Computed values

perovskite KCuF3 (I4/mcm)
functional: BLYP
ΔHf: -2.21 eV atom⁻¹

Sc5Si3 (P63/mcm)
functional: r2SCAN+rVV10
ΔHf: -0.83 eV atom⁻¹
experiment: formation enthalpy = -719.1 kJ/mol, or -0.9316 eV/atom (solute-solvent drop calorimetry at 1473 K)

D023 zirconium trialuminide (I4/mmm)
functional: vdW-DF-cx
ΔHf: -0.50 eV atom⁻¹
experiment: formation enthalpy = -196 kJ/mol (Knudsen effusion)

MnGeP2 (I-42d)
functional: AM05
ΔHf: -0.03 eV atom⁻¹

Ba2TiO4 (P21/c)
functional: SCAN
ΔHf: -3.32 eV atom⁻¹
experiment: formation enthalpy = -2243 kJ/mol

rock-salt YN (Fm-3m)
functional: vdW-DF3-opt2
ΔHf: -1.95 eV atom⁻¹
experiment: formation enthalpy = -71 kcal/mol (298 K)

SrFe2As2 (Sr-122) (I4/mmm)
functional: DFT (LDA)
ΔHf: -0.62 eV atom⁻¹

chalcocyanite (copper sulfate)
functional: rev-vdW-DF2
ΔHf: -1.11 eV atom⁻¹
experiment: formation enthalpy = -771.4 kJ/mol (chalcocyanite, 298.15 K)

cesium tin(IV) iodide double perovskite
functional: DFT-PBE
ΔHf: -0.93 eV atom⁻¹

MgS (magnesium sulfide) (F-43m)
functional: DFT (r2SCAN)
ΔHf: -1.65 eV atom⁻¹
experiment: MgS (niningerite, Fm-3m): formation enthalpy = -345.7 kJ/mol (298.15 K)

CsSnI3 (cesium tin iodide) (Pnma)
functional: DFT (r2SCAN)
remark: it relaxed far from the starting structure
ΔHf: -1.07 eV atom⁻¹

TlCl (thallium chloride) (Pm-3m)
functional: BLYP
ΔHf: -1.07 eV atom⁻¹
experiment: formation enthalpy = -204 kJ/mol (CsCl type)

Na2ZnGe2Se6 (I4/mcm)
functional: HSEsol
ΔHf: -0.72 eV atom⁻¹

Li2MoO4 (R-3)
functional: HSEsol
ΔHf: -2.21 eV atom⁻¹
experiment: formation enthalpy = -363.36 kcal/mol (298 K)

chalcopyrite AgFeSe2
functional: DFT (r2SCAN)
ΔHf: -0.31 eV atom⁻¹

NiAs-type AuSn
functional: LAK
ΔHf: 0.01 eV atom⁻¹
experiment: formation enthalpy = -30.5 kJ/mol (at 273 K, by metal solution calorimetry)

Heusler Rh2MnGe (Fm-3m)
functional: r2SCAN0
ΔHf: -0.87 eV atom⁻¹

orthorhombic dicobalt silicide
functional: hybrid DFT (HSE06)
ΔHf: -0.21 eV atom⁻¹
experiment: formation enthalpy = -27.6 kcal/mol, or -0.399 eV/atom (Co2Si type, orthorhombic)

Cr2GaC (chromium gallium carbide) (P63/mmc)
functional: optB86b-vdW
ΔHf: -0.17 eV atom⁻¹

monoclinic nickel diphosphide
functional: revPBE+D3
remark: D3 may have made this false
ΔHf: -0.46 eV atom⁻¹
experiment: formation enthalpy = -129 kJ/mol (powder, thermochemical tables)

BaCu2GeS4 (P3121)
functional: DFT (r2SCAN)
ΔHf: -0.97 eV atom⁻¹

KBO2 (potassium metaborate) (R-3c)
functional: HSE06+D3
ΔHf: -2.44 eV atom⁻¹
experiment: formation enthalpy = -981.6 kJ/mol (298.15 K)

B2 RuGa (Pm-3m)
functional: BLYP
ΔHf: -0.13 eV atom⁻¹
experiment: formation enthalpy = -70.8 kJ/mol, or -0.367 eV per atom (give or take 0.024, by direct synthesis calorimetry)

α-lithium nitride
functional: B3LYP
ΔHf: -0.55 eV atom⁻¹
experiment: formation enthalpy = -164 kJ/mol